* KCrS$_2$ (potassium chromium disulfide) in R3m, rhombohedral, Pb$_\text{Cr}$, 1 out of 7: r²SCAN a 3.707 Å, c-axis lattice parameter 21.57 Å, avg. dopant–NN distance (6 neighbors) 2.745 Å, atomic volume change ΔΩ/Ω$_0$ 4.406 %
* SrPuO4 in R-3m, P substituting for O (4-fold site), 1 in 16: GGA-PBEsol a 3.908 Å, c-axis lattice parameter 19.03 Å, average distance from the dopant atom to the nearest neighboring atom 2.317 Å, atomic volume change ΔΩ/Ω$_0$ 5.552 %
* Mn2PtNi9 in Cmmm: r²SCAN a 5.065 Å, b 15.19 Å, c-axis lattice parameter 3.578 Å
* CsTiO$_6$I in C2, monoclinic: r²SCAN a 5.188 Å, b 8.985 Å, c-axis lattice parameter 6.761 Å, volumetric mass density 4.254 g/cm³, average nearest-neighbor distance ⟨d$_{NN}$⟩ 2.026 Å, mean interatomic distance between cesium and its 6 nearest neighbouring atoms 3.067 Å
* tetragonal cesium tetrachloroplatinate in P4/mmm, tetragonal, copper at the platinum position, 1/4 substitution: HSE a 7.576 Å, c-axis lattice parameter 4.718 Å, avg. dopant–NN distance (4 neighbors) 2.286 Å, atomic volume change ΔΩ/Ω$_0$ 0.340 %
* SrWO$_4$ (strontium tungstate) in P2/c, monoclinic: GGA-PBEsol a 5.385 Å, b 5.773 Å, c-axis lattice parameter 5.328 Å, volumetric mass density 6.754 g/cm³, average nearest-neighbor distance ⟨d$_{NN}$⟩ 1.941 Å, conventional unit cell angle β 95.26 degrees [experiment: SrWO4 (scheelite, I41/a): density = 6.354 g/cm³]
* Pt2PdZn4 in I4/mmm, Li substituting for Zn, 1 in 16: r²SCAN a 6.152 Å, c-axis lattice parameter 5.696 Å, avg. dopant–NN distance (12 neighbors) 2.792 Å, atomic volume change ΔΩ/Ω$_0$ -0.330 %
* CuCNS in P6$_3$mc, hexagonal, Hf$_\text{Cu}$, 1 out of 8: HSE a 3.901 Å, c-axis lattice parameter 11.13 Å, average distance from the dopant atom to the nearest neighboring atom 2.073 Å, atomic volume change ΔΩ/Ω$_0$ 2.159 %
* Sc3InGaN5 in R3m, Sn substituting for In, 1 in 4: r²SCAN a 3.170 Å, c-axis lattice parameter 38.60 Å, avg. dopant–NN distance (6 neighbors) 2.224 Å, atomic volume change ΔΩ/Ω$_0$ -0.266 %
* Sr$_2$MgPd$_3$Ge$_4$ in C222, orthorhombic, Ba$_\text{Sr}$, 1 out of 6: r²SCAN a 6.243 Å, b 6.244 Å, c-axis lattice parameter 10.61 Å, avg. dopant–NN distance (16 neighbors) 3.437 Å, atomic volume change ΔΩ/Ω$_0$ 1.114 %
* NbCo in Pnma, orthorhombic: r²SCAN a 5.656 Å, b 3.979 Å, c-axis lattice parameter 5.030 Å, volumetric mass density 8.908 g/cm³, average nearest-neighbor distance ⟨d$_{NN}$⟩ 2.517 Å, minimum interatomic distance 2.517 Å
* Y$_6$RhZn$_5$ in C2/m, monoclinic, Ga$_\text{Zn}$ (next to 8 Y and 6 Zn), 1 out of 15: r²SCAN a 4.995 Å, b 14.97 Å, c-axis lattice parameter 7.090 Å, avg. dopant–NN distance (14 neighbors) 3.294 Å, atomic volume change ΔΩ/Ω$_0$ 0.070 %
* CaCu$_2$O$_3$ in Pmmn, orthorhombic: r²SCAN a 4.053 Å, b 10.23 Å, c-axis lattice parameter 3.518 Å, volumetric mass density 4.899 g/cm³, average nearest-neighbor distance ⟨d$_{NN}$⟩ 1.930 Å, minimum interatomic distance 1.856 Å [experiment: a = 9.949 Å (orthorhombic buckled two-leg ladder, 10 K, Pmmn setting, neutron powder diffraction, on the paper's own axes)]
* TaNi$_3$ in P6$_3$/mmc, hexagonal, Mo$_\text{Ta}$, 1 out of 6: r²SCAN a 5.074 Å, c-axis lattice parameter 4.274 Å, avg. dopant–NN distance (12 neighbors) 2.555 Å, atomic volume change ΔΩ/Ω$_0$ -0.542 %
* CaCo$_5$Zn$_7$ in C2, monoclinic: r²SCAN a 9.841 Å, b 8.630 Å, c-axis lattice parameter 4.883 Å
* KCrS$_2$O$_8$ in P$\bar{3}$, trigonal: HSE a 4.799 Å, c-axis lattice parameter 8.249 Å [experiment: a = 4.756, c = 8.048 Å (298 K, neutron powder diffraction)]
* Y$_2$HfPt$_3$Si$_4$ in P$\bar{4}$m2, tetragonal, Ni$_\text{Pt}$ (8-fold site), 1 out of 9: r²SCAN a 4.121 Å, c-axis lattice parameter 10.57 Å, avg. dopant–NN distance (8 neighbors) 2.729 Å, atomic volume change ΔΩ/Ω$_0$ -0.582 %
* MgIrCoAl in F$\bar{4}$3m, cubic, Rh$_\text{Co}$, 1 out of 8: r²SCAN a 5.959 Å, avg. dopant–NN distance (8 neighbors) 2.600 Å, atomic volume change ΔΩ/Ω$_0$ 0.732 %
* zinc-blende magnesium selenide in F$\bar{4}$3m, cubic, Rh$_\text{Mg}$, doped with 3.7% rhodium: HSE a 5.950 Å, avg. dopant–NN distance (4 neighbors) 2.541 Å, atomic volume change ΔΩ/Ω$_0$ -0.203 %
* Zr$_2$Ge in P$\bar{6}$2m, hexagonal: r²SCAN a 7.449 Å, c-axis lattice parameter 3.810 Å, volumetric mass density 6.940 g/cm³, average nearest-neighbor distance ⟨d$_{NN}$⟩ 2.812 Å, minimum interatomic distance 2.702 Å
* YAgS$_2$ in P2$_1$2$_1$2$_1$, orthorhombic, Zr$_\text{Y}$, doped with 25% zirconium: r²SCAN a 3.976 Å, b 6.623 Å, c-axis lattice parameter 13.09 Å, avg. dopant–NN distance (6 neighbors) 2.653 Å, atomic volume change ΔΩ/Ω$_0$ -3.082 %
* In$_3$Ga$_3$As$_2$Sb$_4$ in Pmm2, orthorhombic, B$_\text{Ga}$ (site 1 of 3), 1 out of 6: r²SCAN a 4.318 Å, b 4.327 Å, c-axis lattice parameter 18.45 Å, avg. dopant–NN distance (4 neighbors) 2.360 Å, atomic volume change ΔΩ/Ω$_0$ -3.579 %
* Y$_6$ScAlN$_8$ in R$\bar{3}$m, rhombohedral: r²SCAN a 3.370 Å, c-axis lattice parameter 65.59 Å
* Fe5Al in C2/m, Pt substituting for Fe (next to 8 Fe), 1 in 20: r²SCAN a 4.029 Å, b 12.08 Å, c-axis lattice parameter 3.021 Å, avg. dopant–NN distance (8 neighbors) 2.587 Å, atomic volume change ΔΩ/Ω$_0$ 1.983 %